Simulation summary

With optB88-vdW, we obtain for Ni2GeSi [Pmc21] (-0.8% uniaxial strain along [100]) (remark: doubtful: the k-mesh, or the interpolation on it, may be too coarse) a density of electronic states g(E) within roughly 0.2 eV on either side of the Fermi level of 0.301 states/eV per atom. Calculations on orthorhombic Zr3AlN [Cmcm, #63] (+2% [010] uniaxial strain) with HSE06 yield a calculated band-gap energy of 0.00 eV. Calculations on MgAg2SiSe4 [I-42m] with HSE06 yield an effective mass of electrons of 0.18 m_0. With PBEsol, we obtain for cubic Lu2NO [Fd-3m, #227] a density of electronic states g(E) within roughly 0.4 eV on either side of the Fermi level of 0.220 states/eV per atom and an E − E(R-3m ordering) of 0.446 meV per atom. Calculations on infinite-layer CaCuO2 (strained +5.4% in shear between [001] and [100]) with LAK yield a density of electronic states g(E) within roughly 0.2 eV on either side of the Fermi level of 0.181 states/eV per atom, an average Fermi velocity of 6.589 10⁵ m/s, an E(ε) − E(0) of 4.099 meV per atom and a tangential stress of 2.085 GPa. With PBEsol, we obtain for hexagonal BaLi2Si [P63/mmc, #194] a density of electronic states g(E) within roughly 0.2 eV on either side of the Fermi level of 0.293 states/eV per atom. Calculations on tetragonal carbon diselenide (CSe2) [P42/mnm, #136] (under 4 GPa) with r2SCAN yield a calculated band-gap energy of 1.55 eV. Calculations on orthorhombic carbon dioxide (CO2) [Pbcn, #60] with r²SCAN+D4 yield a mean atomic volume of 14.3 Å3/atom. When CO2 (Pa-3) is measured, the volume is 14.82 Å³/atom (150 K, diffraction). With HSE06, we obtain for rhombohedral Sc2CrCo3 [R-3m, #166] a lowest optical phonon frequency at Γ (imaginary shown as negative) of 158.1 cm^-1. Calculations on TaNb2MoS8 [P-6m2] (+1.5% uniaxial strain along [1-100]) with vdW-DF-cx yield a calculated band-gap energy of 0.00 eV. With RPA@r²SCAN, we obtain for rhombohedral MgNi4Ga3 [R-3m, #166] a formation energy from the elements of -0.37 eV per atom. With MS0, we obtain for Pb3Si13 [R3m] (+3% uniaxial strain along [0001], other dimensions held) a density of electronic states g(E) within roughly 0.4 eV on either side of the Fermi level of 0.129 states/eV per atom. With r2SCAN, we obtain for rhombohedral In3Al2N2Sb3 [R3m, #160] a mean atomic volume of 24.3 Å3/atom. Calculations on monoclinic SbGa3P2As2 [Cm, #8] with LDA yield a density of electronic states g(E) within roughly 0.2 eV on either side of the Fermi level of 0.074 states/eV per atom. Calculations on SrIrNiBiSb [P4/nmm] with PBEsol yield a mean atomic volume of 21.5 Å3/atom. With r²SCAN+rVV10, we obtain for orthorhombic C2H6Br5SeTa [Cmc21, #36] (+1.6% biaxial strain in (100), no Poisson relaxation) a hole effective mass (harmonic mean over directions) of 2.849 m_0, an E(ε) − E(0) of 0.710 meV per atom and a ⟨σ_∥⟩ (tension positive) of 0.350 GPa. Calculations on trigonal MgSnH6 [P312, #149] with HSE06 yield a bulk modulus B of 33 GPa. Calculations on GdAgOSe [P4/nmm] (on the lattice of LaAgOSe) with HSE06 yield a largest atomic spin magnetic moment of 6.852 μ_B. With HSE06, we obtain for GeSb4STe6 [P-3m1] a calculated lowest direct band-gap energy E_dir of 0.486 eV. Calculations on monoclinic Sr2Pd2TeSeO12 [C2, #5] with PBEsol yield an effective mass of electrons of 2.17 m_0. With HSE06, we obtain for KCaSbCl6 [P312] a mean atomic volume of 32.7 Å3/atom. Calculations on CaSbO3 [R-3] with r²SCAN+D3(BJ) yield an effective mass of electrons of 0.50 m_0. With HSE06+D3(BJ), we obtain for trigonal Sr2TeI2 [P-3m1, #164] a calculated band-gap energy of 3.53 eV. With r2SCAN, we obtain for monoclinic CuZrPO5 [C2/c, #15] (remark: doubtful) a hole effective mass (harmonic mean over directions) of 6.123 m_0. Calculations on tetragonal FeAu9Cu2 [P4/mmm, #123] (with the lattice vectors of FePt9Cu2) with PBEsol yield an avg. NN distance r_NN of 2.714 Å and a ⟨d⟩ from the Au site to its 12 NNs of 2.718 Å. Calculations on rock-salt cadmium telluride (ε_biax = +1.5% in the (110) plane) with MS-B86bl yield a mean atomic volume of 28.4 Å3/atom. Experimentally, unstrained CdTe (F-43m) has a volume of 34.01 Å³/atom (diffraction). With AM05, we obtain for tetragonal La5CSe4 [I4, #79] a density of electronic states g(E) within roughly 0.2 eV on either side of the Fermi level of 0.514 states/eV per atom. With HSE06, we obtain for cubic LaLi5 [F-43m, #216] a Voigt-Reuss-Hill Poisson ratio ν_VRH of 0.290, a v_L (polycrystal) of 3.764 km s⁻¹, a polycrystalline transverse sound velocity of 2.047 km s⁻¹ and an elastic Debye temperature θ_D of 238.0 K. Calculations on tetragonal Mn4CuAl5 [P4/mmm, #123] with PBEsol yield a formation energy from the elements of -0.24 eV per atom. Calculations on monoclinic Rb2SrZn2S4 [C2/m, #12] (with the lattice vectors of Cs2SrZn2S4) with LDA yield a calculated band-gap energy of 1.86 eV. With r²SCAN+rVV10, we obtain for ScMo2B6 [P6/mmm] a mean atomic volume of 8.9 Å3/atom. Calculations on orthorhombic InGaS2Se [Cmc21, #36] with r2SCAN yield a hole effective mass (harmonic mean over directions) of 0.821 m_0.